Simulation summary

DFT-PBE gives GaAl2NP2 (P3m1) a cell volume per atom of 17.3 Å^3/atom.
HSE06@PBE predicts that LiAsNF (R3m, rhombohedral) has a calculated band gap of 2.54 eV.
WC gives Re₂Hf (P6₃/mmc, hexagonal) ((0001) biaxial strain, ε = +1.5%) a density of states within about 0.4 eV of the Fermi energy of 0.876 states/eV per atom, a strain energy of 10.72 meV/atom and a ⟨σ∥⟩ (tension positive) of 6.270 GPa.
DFT-PBEsol gives CuLaS₂ (P2₁/c, monoclinic) (under 8 GPa pressure) a distance from S to its farthest first-shell neighbor of 2.432 angstrom and a volume change of -8.501 %.
DFT-PBEsol predicts that HfTi2O6 (P-3m1) (on the lattice of HfZr2O6) (remark: doubtful) has a CBM effective mass of 1.76 m_e.
DFT-PBE predicts that MgZn6O7 (C2/m) has a CBM effective mass of 0.21 m_e.
DFT-r2SCAN predicts that ZrSiO4 (F-43m) (remark: doubtful: it includes the strain energy of another functional's geometry) has a ΔEf of -3.17 eV atom⁻¹. When ZrSiO4 (phase not stated) is measured, the formation enthalpy is -2023.8 kJ/mol (298 K).
DFT (LDA) gives Fe₄SeTe₃ (P4mm, tetragonal) (ε_[100] = -1.5%, uniaxial) a net magnetic moment μ of 1.11 μB/atom.
PET-OMat-S (machine-learned potential) predicts that ScVAs2 (R-3m) has an elastic stiffness coefficient c44 of 73.92 GPa, a Poisson's ratio from the Hill-averaged bulk and shear moduli of 0.293, a polycrystalline longitudinal elastic wave velocity vl of 5.163 km/s, a polycrystalline transverse sound velocity of 2.793 km/s and a Debye temperature from elastic constants of 352.9 K.
HSE06@PBE predicts that Li4SrTe2Br2 (P4/mmm) (on the lattice of Li4SrSe2Br2) has a calculated minimum direct band gap of 3.392 eV.
DFT-PBEsol predicts that PtCoGeSi (Pm) has an average distance from the Co site to its 10 nearest neighbors of 2.538 angstrom.
DFT-PBE predicts that Al2MoO6 (P42/mnm) has a cell volume per atom of 9.9 Å^3/atom.
PET-OMAD-S (machine-learned potential) predicts that AlInScN₃ (P-3m1, trigonal) has a Hill shear modulus of 136.7 GPa, a polycrystalline Young's modulus (Hill) of 334.3 GPa, an elastic stiffness coefficient c11 of 405.0 GPa, an elastic stiffness coefficient c12 of 120.5 GPa, an elastic stiffness coefficient c13 of 80.01 GPa and an elastic stiffness coefficient c33 of 439.6 GPa.
PBEsol+D3(BJ) gives ZnSnO2 (P4/nmm) a hole effective mass mh* harmonically averaged over directions of 0.642 m_e.
CHGNet 0.3.0 (machine-learned potential) predicts that Al₂GaScO₆ (R3, rhombohedral) ((10-10) biaxial strain, ε = +3.6%) has a strain energy of 20.28 meV/atom and a ⟨σ∥⟩ (tension positive) of 8.409 GPa.
DFT-PBEsol predicts that SnFeMo (P6₃/mmc, hexagonal) has a ΔEf of 0.17 eV atom⁻¹.
DFT-PBEsol predicts that Sr2HfTiO6 (I4/m) (+1.5% biaxial strain in the (001) plane) has a cell volume per atom of 12.9 Å^3/atom.
DFT-PBEsol predicts that GeSiCSn (Pmm2, orthorhombic) (under 8 GPa pressure) has a cell volume per atom of 16.6 Å^3/atom.
DFT-PBE predicts that 3R-RhAgO₂ has a calculated minimum direct band gap of 0.720 eV.
DFT-PBE gives CdIn₂O₄ (cadmium indium oxide) (Fd-3m, cubic) (in the ZnIn₂O₄ lattice) (remark: without LO-TO splitting) a highest optical phonon frequency at Γ of 638 cm⁻¹.
DFT-PBE predicts that AlGaAs₂ (P3m1, trigonal) has a cell volume per atom of 23.8 Å^3/atom.
MACE-MPA-0 (machine-learned potential) gives ZrHfPb₃O₇ (I4mm, tetragonal) (remark: without LO-TO splitting) a highest optical phonon frequency at Γ of 686 cm⁻¹.
SCAN predicts that h-boron nitride (ε_[1-100] = -0.8%, uniaxial) (remark: doubtful) has a hole effective mass mh* harmonically averaged over directions of 1.183 m_e.
DFT-PBEsol predicts that a sheet of MoS2 has an EA of 4.15 eV.
DFT-PBE gives baddeleyite (zirconium(IV) oxide) a unit-cell edge length a of 5.190 angstrom, a length of lattice vector b of 5.242 angstrom, a length of lattice vector c of 5.378 angstrom, a volumetric mass density of 5.675 g/cm³, a mean nearest-neighbor separation of 2.094 angstrom and a β (conventional cell) of 99.68 °. As measured, it has a = 5.147, b = 5.205, c = 5.319 Å (powder XRD, on the paper's own axes) and a density of 5.89 g/cm³ (baddeleyite, specific gravity).
DFT-PBEsol predicts that Cd₂STe (R3m, rhombohedral) has a cell volume per atom of 29.3 Å^3/atom.
DFT-r2SCAN gives Al₂InN₃ (P3m1, trigonal) a lowest zone-center optical phonon frequency (negative if imaginary) of 111.6 cm⁻¹ and a mean high-frequency relative permittivity of 5.166.
DFT-PBE gives Ba2CaMoO6 (I4/m) an elastic stiffness coefficient c33 of 210.1 GPa, an elastic stiffness coefficient c44 of 12.22 GPa and a Poisson's ratio from the Hill-averaged bulk and shear moduli of 0.364.
DFT-PBE predicts that hexagonal barium zirconium selenide (P6₃/mmc, hexagonal) has a cell volume per atom of 29.2 Å^3/atom.
DFT (LDA) gives SnGe₃S₄ (Pm, monoclinic) a ΔEf of -0.40 eV atom⁻¹.
PET-OMat-S (machine-learned potential) gives AlNi₈Ta₃ (R3m, rhombohedral) a ΔEf of -0.28 eV atom⁻¹.
MACE-MPA-0 (machine-learned potential) predicts that BaSi₂ (barium silicide) (P6/mmm, hexagonal) has a cell volume per atom of 25.7 Å^3/atom. In experiments on it, the volume is 26.87 Å³/atom (diffraction).